Simulation summary

formula & symmetry & case & functional & remark & result & experimental value \\
\hline
CdGaSbTe & R3m & on the lattice of HgGaSbTe & HSE06 & - & calculated E$_g$ (direct) 0.588 eV & - \\
InGa$_3$Al$_2$Sb$_6$ & Pmm2, orthorhombic & - & DD-r²SCANH & - & calculated E$_g$ (direct) 0.886 eV & - \\
2H-WS$_2$ & P6$_3$/mmc, hexagonal & uniaxial strain ε = +3% along [11$\bar{2}$0] & GFN1-xTB (tight binding) & doubtful: it relaxed to a cell whose proportions differ from the given one's by over 8% & calculated E$_g$ (direct) 1.940 eV & unstrained WS2 (P63/mmc): smallest direct gap 2.0 eV (300 K, A exciton transition energy, exciton binding not added) \\
Ca$_2$AlAsO$_6$ & Fm$\bar{3}$m, cubic & constrained to the Sr$_2$AlAsO$_6$ lattice & LDA & - & calculated E$_g$ (direct) 1.187 eV & - \\
CdZn$_2$S$_2$Se & C222, orthorhombic & - & LDA & - & calculated E$_g$ (direct) 0.620 eV & - \\
MgPb$_2$I$_6$ & C2/m, monoclinic & - & HSE06 & - & calculated E$_g$ (direct) 3.360 eV & - \\
TlNaCdO$_2$ & C2/m, monoclinic & - & LDA & - & calculated E$_g$ (direct) 0.802 eV & - \\
C & Fd$\bar{3}$m, cubic & - & HSE06 & - & calculated E$_g$ (direct) 6.996 eV & smallest direct gap 7.3 eV (diamond, 298 K) \\
Ga$_2$Se$_3$ & I4$_1$md, tetragonal & biaxially strained by +2.4% in the (001) plane & HSE06 & - & calculated E$_g$ (direct) 2.708 eV & unstrained Ga2Se3 (α, sphalerite, F-43m): smallest direct gap 2.1 eV \\
Sc$_2$Ga$_2$AlN$_5$ & R3m, rhombohedral & - & PBEsol & - & calculated E$_g$ (direct) 2.160 eV & - \\
Sr$_2$MgSb$_2$ & Cmc2$_1$, orthorhombic & uniaxial strain ε = -0.8% along [001] & DD-r²SCANH & - & calculated E$_g$ (direct) 1.945 eV & - \\
FrRbK$_2$OI$_2$ & I4mm, tetragonal & - & HSE06 & - & calculated E$_g$ (direct) 2.371 eV; hole effective mass (harmonic mean over directions) 2.162 mₑ & - \\
AgPN$_2$ & I$\bar{4}$2d, tetragonal & - & HSE12s & - & calculated E$_g$ (direct) 4.417 eV & - \\
In3GaP2As2 & Amm2 & - & HSE06 & - & calculated E$_g$ (direct) 0.779 eV & - \\
Li3PSe3S & Cm & - & PBEsol+SOC & - & calculated E$_g$ (direct) 2.023 eV & - \\
YTaN$_2$O & Fmm2, orthorhombic & - & B3PW91 & - & calculated E$_g$ (direct) 3.203 eV & YTaN2O (alloy, Pnma): band gap 2.1 eV (diffuse reflectance) \\
Li$_2$SiS$_3$ & Cmc2$_1$, orthorhombic & at a pressure of 8 GPa & GW (G0W0@HSE06) & - & calculated E$_g$ (direct) 5.337 eV & - \\
HfZrPtSe$_6$ & P3m1, trigonal & under +2.25% shear between [11$\bar{2}$0] and [1$\bar{1}$00] & HSE06+D3(BJ) & doubtful: the gap is so narrow that the bands may be crossed or inverted & calculated E$_g$ (direct) 1.034 eV & - \\
LaSeO$_3$F & P$\bar{1}$, triclinic & - & GW (G0W0@r²SCAN) & - & calculated E$_g$ (direct) 7.221 eV & - \\
Ga$_3$Al$_2$As$_5$ & Imm2, orthorhombic & - & HSE06 & - & calculated E$_g$ (direct) 1.921 eV & Al0.40Ga0.60As (alloy, F-43m): band gap 1.92 eV (film, 296 K, band-edge photoluminescence peak energy, composition by AES) \\
Cs$_3$Ag$_2$Cl$_2$Br$_3$ & I4/mmm, tetragonal & uniaxial strain ε = -1% along [110] & DD-r²SCANH+SOC & - & calculated E$_g$ (direct) 5.652 eV & - \\
Zn4CdS5 & I-4m2 & - & PBEsol0 & - & calculated E$_g$ (direct) 3.517 eV & Zn4CdS5 (alloy, F-43m): band gap 3.25 eV (film, 190 nm, optical absorption) \\
CaCO$_3$ & R32, rhombohedral & - & PBEsol & - & calculated E$_g$ (direct) 5.439 eV & - \\
MgSiPSb & I212121 & - & BEEF-vdW & - & calculated E$_g$ (direct) 0.856 eV & - \\
LaLuY$_2$O$_6$ & Pm, monoclinic & uniaxial strain ε = -1% along [100] & DD-RSH-CAM & - & calculated E$_g$ (direct) 6.746 eV & - \\
B20 RuGe & P213 & +2.25% biaxial strain in the (111) plane, other dimensions held & HSE06 & - & calculated E$_g$ (direct) 0.680 eV; strain energy 20.95 meV per atom; average in-plane stress (σ$_{xx}$ + σ$_{yy}$)/2 (tensile > 0) 10.01 GPa & unstrained RuGe (B20 cubic, P213): band gap 0.15 eV (ceramic, electrical resistivity) \\
Ba$_2$MgSe$_3$ & Immm, orthorhombic & - & HSE06 & - & calculated E$_g$ (direct) 2.893 eV; median energy of optical transitions 6.534 eV & - \\
CaWO$_4$ & I4$_1$/a, tetragonal & +2% strain along [001], no Poisson relaxation & RS-DDH & - & calculated E$_g$ (direct) 6.771 eV & - \\
Cd3Zn2Se2Te3 & Imm2 & +1% biaxial strain in the (010) plane & HSE12+SOC & - & calculated E$_g$ (direct) 1.444 eV; strain energy 1.522 meV per atom; average in-plane stress (σ$_{xx}$ + σ$_{yy}$)/2 (tensile > 0) 0.813 GPa & - \\
KTaF6 & Fm-3m & on the lattice of TlTaF6 & TASK & - & calculated E$_g$ (direct) 8.101 eV & - \\
CaHgI2 & R-3m & - & r2SCAN & - & calculated E$_g$ (direct) 3.675 eV & - \\
SrMg$_3$SnN$_4$ & Cm, monoclinic & biaxially strained by +2.25% in the (001) plane & DD-r²SCANH & - & calculated E$_g$ (direct) 2.619 eV & - \\